DFT results

DFT (PBEsol) run on Ca₂Au₅Al₂ (P4/mmm, No. 123), +1% biaxial strain in the (100) plane finished: theoretical band gap = 0.00 eV
rMS-RPBEl run on LiN₃ (R3̄m, No. 166) finished: theoretical band gap = 4.15 eV
hybrid DFT (HSE06) run on PbAuBiSe₃ (P2₁/m, No. 11) finished: theoretical band gap = 0.00 eV
DFT (r2SCAN) run on GaAl₆NP₆ (Cm, No. 8) finished: theoretical band gap = 1.30 eV
hybrid DFT (HSE06) run on CsTlIn₂ICl₃ (Pm, No. 6), on the lattice of RbTlIn2ICl3 finished: theoretical band gap = 2.76 eV
DFT (r2SCAN) run on Y₄FeNi₃ (I4/mmm, No. 139) finished: theoretical band gap = 0.00 eV
MN12-SX run on TaNbI₆Br₂ (C2, No. 5), +1.5% uniaxial strain along [010], other dimensions held finished: theoretical band gap = 1.20 eV
DD-r2SCANH run on InSiS3 (P-31m) finished: theoretical band gap = 2.64 eV
SCAN run on YScGa₂N₄ (R3m, No. 160), on the lattice of YScIn2N4 (remark: doubtful: a control may not isolate what it is meant to, or may not be quite as described) finished: theoretical band gap = 0.86 eV
hybrid DFT (HSE06) run on B6P5As (Cm), +1.12% shear strain between [001] and [010] finished: theoretical band gap = 1.79 eV
HSE12s run on GaAs₅ (Cc, No. 9), at 2 GPa finished: theoretical band gap = 0.00 eV
hybrid DFT (HSE06) run on Ge₃Sb₂Se₂Te₄ (R3m, No. 160) finished: theoretical band gap = 0.23 eV
HSE06+D3(BJ) run on C₂Sb₂O₆S₂ (C2/c, No. 15), at 6 GPa finished: theoretical band gap = 2.49 eV
TM run on FeSn (P6/mmm, No. 191) finished: theoretical band gap = 0.00 eV [measured: band gap = 0 eV (metallic, no gap)]
PBEsol+DMFT run on Nb2Co4Al3 (P-3m1) finished: theoretical band gap = 0.00 eV
PBEsol+DMFT run on Co₃Al₂ (R3̄m, No. 166), -1.6% uniaxial strain along [0001] finished: theoretical band gap = 0.00 eV
r2SCAN+D3(BJ) run on TiMo₃Se₅Te₃ (Cm, No. 8) finished: theoretical band gap = 0.00 eV
DFT (r2SCAN) run on ZrNb3N4 (Pm-3m), on the lattice of ZrSc3N4 finished: theoretical band gap = 0.00 eV
r2SCAN-L run on NbPd₂ (Immm, No. 71), at 6 GPa finished: theoretical band gap = 0.00 eV
rSCAN run on RbLiPtF₆ (P3̄1m, No. 162) finished: theoretical band gap = 0.00 eV
hybrid DFT (HSE06) run on V3Cr3Sb2 (R32), at 10 GPa finished: theoretical band gap = 0.00 eV
DFT (r2SCAN) run on ordered SnS₀.₂Se₀.₈ (I4/m, No. 87), on the lattice of Pb5SSe4 finished: theoretical band gap = 0.00 eV
evGW@r2SCAN run on C₁₂H₁₄Cl₂N₂O₈ (P1̄, No. 2), at 3 GPa finished: theoretical band gap = 6.95 eV
hybrid DFT (HSE06) run on Mg₄CuGa (I422, No. 97), +2.4% biaxial strain in the (110) plane, other dimensions held finished: theoretical band gap = 0.00 eV
vdW-DF2 run on LuSiO (R3̄m, No. 166) finished: theoretical band gap = 0.91 eV
DFT (PBEsol) run on In₆N₂P₃Sb (Pm, No. 6), -0.5% biaxial strain in the (010) plane finished: theoretical band gap = 0.00 eV
HSEsol run on La₄O₃ (I4/mmm, No. 139), +1% biaxial strain in the (001) plane finished: theoretical band gap = 0.00 eV
hybrid DFT (HSE06) run on Nb₅Ni (P4/mmm, No. 123) finished: theoretical band gap = 0.00 eV
HSE06+D3 run on GeIBr₂ (C2/m, No. 12) finished: theoretical band gap = 3.24 eV
DFT (PBEsol) run on KCO₂H (Cmcm, No. 63), +2% biaxial strain in the (100) plane, other dimensions held finished: theoretical band gap = 4.21 eV
vdW-DF2 run on Mg₃BN₃ (P4/mmm, No. 123), +1.5% uniaxial strain along [001], other dimensions held finished: theoretical band gap = 0.46 eV
DSH run on KClF₆ (R3̄m, No. 166), -0.8% biaxial strain in the (11-20) plane finished: theoretical band gap = 6.99 eV